First-principles data

Calculations on ordered PbHf0.5Ti0.5O3 (space group P4/mmm, no. 123) (under an applied pressure of 3 GPa) with optB86b-vdW yield a conduction-band effective mass of 0.75 m0.

Calculations on InGaS3 (space group R3c, no. 161) with DFT (r2SCAN) yield a conduction-band effective mass of 0.10 m0.

With DFT (PBEsol), we obtain for Li5BiO (space group F-43m, no. 216) (under an applied pressure of 2 GPa) a conduction-band effective mass of 0.05 m0.

Calculations on Sc5InN6 (space group P2/m, no. 10) (+2.4% biaxial (001) strain at constant perpendicular cell length) with DFT (PBE) yield a conduction-band effective mass of 0.30 m0.

Calculations on ordered AlTe0.5Se0.5 (space group R3m, no. 160) with DFT (LDA) yield a conduction-band effective mass of 0.34 m0.

Calculations on BiAlO3 (space group R-3c, no. 167) with DFT (r2SCAN) yield a conduction-band effective mass of 0.44 m0.

Calculations on ScCu2InO4 (space group C2/m, no. 12) (-1.5% strain applied along the [001] axis) with DFT (PBEsol) yield a conduction-band effective mass of 0.51 m0.

With rev-vdW-DF2, we obtain for Sn3Zn5Se7Te (space group Pm, no. 6) a conduction-band effective mass of 0.38 m0.

Calculations on pyrite-type HAlO2 (+0.8% strain applied along the [001] axis) with DFT (r2SCAN) yield a conduction-band effective mass of 0.38 m0.

With DFT (PBEsol), we obtain for MgNi2O3 (space group P-3m1, no. 164) (biaxial ε∥ = -1%, (0001) plane) (remark: doubtful: the gap is so narrow that the bands may be inverted) a conduction-band effective mass of 1.05 m0.

Calculations on Zn5HgS6 (space group P3m1, no. 156) with DFT (r2SCAN) yield a conduction-band effective mass of 0.20 m0.

With PBE+D3(BJ), we obtain for ordered W0.5Mo0.5S1.75Se0.25 (space group P3m1, no. 156) (+2% biaxial (0001) strain at constant perpendicular cell length) (remark: doubtful: the gap is so narrow that the bands may be inverted) a conduction-band effective mass of 0.61 m0.

With DFT (LDA), we obtain for α-cristobalite-like CO2 (space group P41212, no. 92) (biaxial ε∥ = -1.2%, (001) plane) a conduction-band effective mass of 0.88 m0.

Calculations on cubic SrTiO3 (space group Pm-3m) (at 6 GPa) with DFT (PBE) yield a conduction-band effective mass of 0.53 m0. In experiments on SrTiO3 (Pm-3m), the electron mass is 1.8 mₑ (roughly, a density-of-states mass, at light doping, below 9 K, from the electronic specific heat, on Nb-doped single crystals).

With GLLB-SC, we obtain for vacancy-ordered double perovskite Cs2TeCl6 (-0.5% strain applied along the [110] axis) (remark: doubtful) a conduction-band effective mass of 0.74 m0.

Calculations on W2MoO9 (space group Cmmm, no. 65) with DFT (PBE) (remark: doubtful: the gap is so narrow that the bands may be inverted) yield a conduction-band effective mass of 0.23 m0.

With PW91, we obtain for Ga2AlN3 (space group P-3m1, no. 164) (under an applied pressure of 8 GPa) a conduction-band effective mass of 0.29 m0.

With DFT (PBE), we obtain for ZrVCl6 (space group Fm-3m, no. 225) (remark: not the ground state; doubtful) a conduction-band effective mass of 0.73 m0.

Calculations on Ba3SrNb2O9 (space group P-3m1, no. 164) (+3% biaxial (0001) strain at constant perpendicular cell length) with DFT (PBE) yield a conduction-band effective mass of 0.95 m0.

With DFT (r2SCAN), we obtain for Sn3N4 (space group P31c, no. 159) a conduction-band effective mass of 0.12 m0.

Calculations on ordered Ga1.5Al0.5O3 (space group R3, no. 146) (biaxial ε∥ = +3%, (0001) plane) with DFT (LDA) yield a conduction-band effective mass of 0.23 m0.

With DFT (PBE), we obtain for 10H-ZnS (space group P63mc) a conduction-band effective mass of 0.17 m0. In the lab, ZnS (phase not stated) shows an electron mass of 0.28 m_e (at Γ).

Calculations on Sr2HfSnO6 (space group C2/m, no. 12) with DFT (PBE) yield a conduction-band effective mass of 0.39 m0.

With GFN1-xTB (tight binding), we obtain for MoSSe (space group P3m1, no. 156) (remark: doubtful: it relaxed to a cell whose proportions differ from the given one's by over 8%) a conduction-band effective mass of 0.80 m0.